Computed values

With LDA, we obtain for a Ge-for-Ga substitution in a sheet of ordered In0.5Ga0.5Te (Ge doping level: 25%) (remark: doubtful) a workfunction of 4.53 eV.

With LDA, we obtain for the (010) surface of PdSe2 [Pa-3] (12.5 Å film) a workfunction of 5.05 eV. As measured, PdSe2 (puckered pentagonal layered, Pbca) has a work function of 4.88 eV (film, 20 layers, Kelvin probe force microscopy).

With vdW-DF-cx, we obtain for a (311) film of AuGe2 (roughly 8 angstroms thick) a workfunction of 4.61 eV.

With r²SCAN, we obtain for the (100) facet of TiSi (titanium monosilicide) [Cmmm, No. 65] (7.2 Å thick film) a workfunction of 3.87 eV.

Calculations on a sheet of TiW2Se3Te3 with GGA-PBEsol (remark: doubtful) yield a workfunction of 4.88 eV.

Calculations on an As-for-Se substitution in a sheet of GaSe (gallium selenide) (As doping level: 25%) with GGA-PBE (remark: doubtful) yield a workfunction of 5.19 eV.

With GGA-PBEsol, we obtain for the (001) facet of C54 titanium disilicide [Fddd, No. 70] (8.5 Å thick film) a workfunction of 3.77 eV. As measured, TiSi2 (Fddd) has a work function of 3.95 eV.

Calculations on a sheet of TaNbS2Se2 [Cm, No. 8] (layer number N = 1) with GGA-PBEsol yield a workfunction of 5.77 eV.